crystal; symmetry; system; experimental value; functional; volume per atom [A^3/atom]
cubic PbCsBr3; -; -; volume = 40.45 Å³/atom (diffraction); DFT (PBEsol); 41
tetragonal beryllium zinc selenide BeZnSe2; I-42d, #122; -; -; DFT (PBE); 20
monoclinic hafnium titanium ruthenium oxide HfTi2RuO8; Pm, #6; -; -; r2SCAN meta-GGA; 11
rhombohedral ordered In0.5Ga1.5O3; R3, #146; -1.5% biaxial strain in the (0001) plane; -; CHGNet 0.3.0 (machine-learned potential); 11
tetragonal copper magnesium cadmium arsenide Cu3Mg2CdAs4; P-42m, #111; -; -; DFT (PBEsol); 20
LiO; P42/mmc; -; LiO (P63/mmc): volume = 8.47 Å³/atom (diffraction); MACE-MPA-0 (machine-learned potential); 11
triclinic CoFe2BO5; P-1, #2; -; -; PBE+U; 11
orthorhombic cesium gold oxide CsAuO; Cmcm, #63; -; CsAuO (I4/mmm): volume = 26.54 Å³/atom (diffraction); DFT (PBE); 33
monoclinic ordered In0.6Al0.2Ga0.2As; Cm, #8; +1% uniaxial strain along [010]; -; PET-MAD-S 1.6 (machine-learned potential); 26
tetragonal Ni-Al compound NiAl2; I4/mmm, #139; -0.5% biaxial strain in the (001) plane; -; DFT (PBEsol); 13
orthorhombic tungsten niobium vanadium sulfide W2NbVS8; Pmm2, #25; -; -; vdW-DF-cx; 18
theta-Al2O3; -; -; volume = 9.37 Å³/atom (diffraction); rigid-ion Morse (force field); 9
cubic indium antimonide In3Sb; Pm-3m, #221; -; -; DFT-LDA; 25
orthorhombic ordered Zr0.5Ti0.5O2; Pmn21, #31; -; -; DFT (PBE); 19
Fe5CoSe6; P-3m1; -; -; MACE-MPA-0 (machine-learned potential); 16
SnGe; I-4m2; -; -; GFN1-xTB (tight binding); 20
cubic perovskite SnCsI3; -; -; SnCsI3 (Pnma): volume = 43.59 Å³/atom (300 K, diffraction); WC; 48
stishovite (SiO2); P42/mnm; -2.4% uniaxial strain along [110]; unstrained SiO2 (P42/mnm): volume = 7.79 Å³/atom (diffraction); MACE-MPA-0 (machine-learned potential); 8
pyrophanite (TiMnO3); -; -; volume = 10.89 Å³/atom (diffraction); DFT (PBE); 11
anti-CdI2-type Ag2O; -; +3% biaxial strain in the (0001) plane; unstrained Ag2O (Pn-3m): volume = 17.98 Å³/atom (diffraction); DFT-LDA; 14
orthorhombic tin vanadium germanide SnVGe2; Pmm2, #25; -; -; DFT (PBE); 24
rhombohedral ordered Sn0.125Si0.875C; R3m, #160; -; -; DFT (PBE); 11
Hf2Pd; I4/mmm; -; volume = 19.48 Å³/atom (diffraction); DFT-LDA; 18
delta-WN; P-6m2; -; volume = 10.23 Å³/atom (diffraction); TPSS; 10
rock-salt GaN; -; -1.5% biaxial strain in the (001) plane; unstrained GaN (P63mc): volume = 11.52 Å³/atom (diffraction); SevenNet-0+D3(BJ) (machine-learned potential); 10
cubic ordered NaBr0.75Cl0.25; Pm-3m, #221; -; -; DFT (PBEsol); 25
monoclinic ordered In0.75Ga0.25P; Cm, #8; -1% biaxial strain in the (100) plane; -; DFT (PBE); 25
trigonal ordered In0.75Al0.25P0.75As0.25; P3m1, #156; +0.75% uniaxial strain along [0001]; -; DFT (PBEsol); 25
rhombohedral hafnium niobium carbide HfNbC2; R-3m, #166; -; -; MACE-MPA-0 (machine-learned potential); 12
monoclinic ordered Ta0.6Nb0.4C; Cm, #8; -; -; SevenNet-l3i5 (machine-learned potential); 12
TiFeAs; P-62m; -; -; PET-OMat-S (machine-learned potential); 14
Ta2Ge; P-3m1; -; -; MACE-MPA-0 (machine-learned potential); 18